Computed values

At the revPBE+D3 level, CeVO4 (space group I41/amd) shows a magnetic moment per atom of 0.17 μ_B/atom. Experiment gives PbSe (Fm-3m) a band gap of 0.28 eV (300 K). According to PBEsol-1/2, rock-salt PbSe (space group Fm-3m) (on the r2SCAN+rVV10 structure) has a calculated band gap of 1.66 eV. In experiments on Sn2Rh (I4/mcm), a = 6.41, c = 5.656 Å (diffraction). According to vdW-DF-cx, Sn₂Rh (space group I4/mcm, no. 140) has an a of 6.414 Å and a unit-cell parameter c of 5.686 Å. According to PBE+D3, MgZn2-type Fe₂Sc has an E_form of -0.29 eV/atom. At the HSE06 level, Tb₃Fe₅O₁₂ garnet (remark: 4f moments left out) shows a spin magnetic moment of Fe of 4.02 μB. Experiment gives Rh3Nb (Pm-3m) a volume of 14.43 Å³/atom (diffraction). At the vdW-DF2 level, L12 Rh₃Nb shows a mean atomic volume of 15.9 Å³ per atom. When CdCr2Se4 (Fd-3m) is measured, the refractive index is 3.02 (spinel, 298 K). At the revPBE level, spinel cadmium chromium selenide (remark: of the electrons alone, at long wavelengths) shows a refraction index of 3.50 and a birefringence magnitude of 0.000. In the lab, MnBr2 (P-3m1) shows a = 3.868 Å (CdI2 type). At the vdW-DF3-opt2 level, MnBr₂ (manganese bromide) (space group P3̄m1, no. 164) shows an a of 3.817 Å and a unit-cell parameter c of 6.177 Å. Experiment gives UB4 (P4/mbm) a volume of 9.96 Å³/atom (diffraction). According to SCAN, UB₄ (uranium tetraboride) (space group P4/mbm, no. 127) has a mean atomic volume of 9.7 Å³ per atom. At the vdW-DF3-opt2 level, TlPbI₃ (thallium lead iodide) (space group Cmcm, no. 63) shows an E_form of -0.63 eV/atom. At the HSE06 level, Ca5(PO4)3F (space group P63/m) shows a calculated E_g^dir of 7.47 eV. According to rVV10, inverse Heusler GaCoFe₂ has a spin magnetic moment of Fe of 2.52 μB and a spin magnetic moment of Co of 1.11 μB. When Bi2Ge3O9 (P63/m) is measured, a = 7.006, c = 9.786 Å (diffraction). At the r²SCAN0 level, Bi₂Ge₃O₉ (space group P6₃/m, no. 176) shows an a of 6.992 Å and a unit-cell parameter c of 9.822 Å. At the PBEsol level, zircon-type BVO shows a c33 of 284 GPa, a c44 of 35.5 GPa and a c66 of 9.8 GPa. In experiments on Ag2MoO4 (Fd-3m), the highest zone-centre phonon is 872 cm⁻¹ (powder, 295 K, micro-Raman). At the vdW-DF3-opt2 level, cubic silver(I) molybdate (remark: without LO-TO splitting) shows an ω_max(Γ) of 829 cm^-1. When Na2IrO3 (C2/m) is measured, a = 5.427, b = 9.395, c = 5.614 Å (monoclinic honeycomb, single crystal, x-ray diffraction, on the paper's own axes). According to SCAN, Na₂IrO₃ (sodium iridate) (space group C2/m, no. 12) has an a of 5.455 Å, a b-axis lattice constant of 9.422 Å, a unit-cell parameter c of 5.518 Å and a unit-cell angle β of 109.66 degrees. Experimentally, SrCd2Sb2 (P-3m1) has a = 4.709, c = 7.822 Å (diffraction). According to vdW-DF2, SrCd2Sb2 (space group P-3m1) has an a of 4.946 Å and a unit-cell parameter c of 8.111 Å. When CdSnAs2 (I-42d) is measured, the Young's modulus is 75 GPa. According to B3LYP, chalcopyrite cadmium tin arsenide (space group I4̄2d, no. 122) has an isotropic shear modulus of 24.2 GPa, an isotropic modulus of elasticity E of 62.2 GPa, a Poisson's ratio (polycrystalline average) of 0.284, a c11 of 71.6 GPa, a c12 of 36.4 GPa and a c13 of 36.4 GPa. In experiments on CsBr (Pm-3m), the highest zone-centre phonon is 76.39 cm⁻¹ (measured phonon dispersion). At the r²SCAN-L level, CsCl-type CsBr (space group Pm-3m) (remark: without LO-TO splitting) shows an ω_max(Γ) of 70 cm^-1. According to HSE06, InCl₃ (indium(III) chloride) (space group C2/m, no. 12) has a calculated E_g^dir of 5.22 eV. In experiments on Zn3P2 (P42/nmc), the band gap is 1.5 eV (tetragonal, direct). At the G0W0 from r²SCAN level, tetragonal zinc phosphide (on the r2SCAN structure) shows a calculated E_g^dir of 1.21 eV. In experiments on Ti3AlC2 (P63/mmc), the bulk modulus is 165 GPa (sound velocities). According to PBEsol, α-titanium aluminum carbide 312 has a bulk modulus K of 168 GPa. When Ta4AlC3 (P63/mmc) is measured, the highest zone-centre phonon is 685 cm⁻¹ (α, highest Raman-active mode, E1g, Raman spectroscopy). According to r²SCANh, Ta4AlC3 (space group P63/mmc) (remark: without LO-TO splitting) has an ω_max(Γ) of 691 cm^-1. At the PBEsol level, Li2ZrF6 (space group P-31m) shows a calculated band gap of 6.86 eV. Experimentally, ThSi (Pnma) has a = 7.88, b = 4.15, c = 5.89 Å (diffraction, on the paper's own axes). At the PBE level, FeB-type thorium monosilicide shows an a of 7.985 Å, a b-axis lattice constant of 4.124 Å and a unit-cell parameter c of 5.896 Å. As measured, AlO(OH) (boehmite, Cmcm) has a formation enthalpy of -998.5 kJ/mol (298 K). At the BEEF-vdW level, δ-aluminium oxyhydroxide (space group Pmn2₁, no. 31) shows an E_form of -2.23 eV/atom. As measured, OsP2 (Pnnm) has a = 5.101, b = 5.902, c = 2.918 Å (on the paper's own axes). At the r²SCAN+D3 level, marcasite-type osmium diphosphide (space group Pnnm, no. 58) shows an a of 5.085 Å, a b-axis lattice constant of 5.889 Å and a unit-cell parameter c of 2.926 Å. At the r²SCAN0 level, Ir₂S₃ (iridium sesquisulfide) (space group Pbcn, no. 60) shows a calculated E_g^dir of 2.67 eV. According to B3LYP, matlockite-type lead bromofluoride (remark: it relaxed far from the starting structure) has a calculated E_g^dir of 4.70 eV. Measurements on BaTe4O9 (C2/c) find a volume of 16.88 Å³/atom (293 K, diffraction). According to r²SCAN+D3, BaTe₄O₉ (space group C2/c, no. 15) has a mean atomic volume of 16.7 Å³ per atom. When FeTe2 (Pnnm) is measured, the formation enthalpy is -17.3 kcal/mol, or -0.25 eV/atom (ε, 298 K). According to LAK, marcasite iron ditelluride (space group Pnnm, no. 58) has an E_form of 0.01 eV/atom. At the r²SCANh level, Pb4Ga4GeS12 (space group P-421c) shows an E_form of -0.75 eV/atom.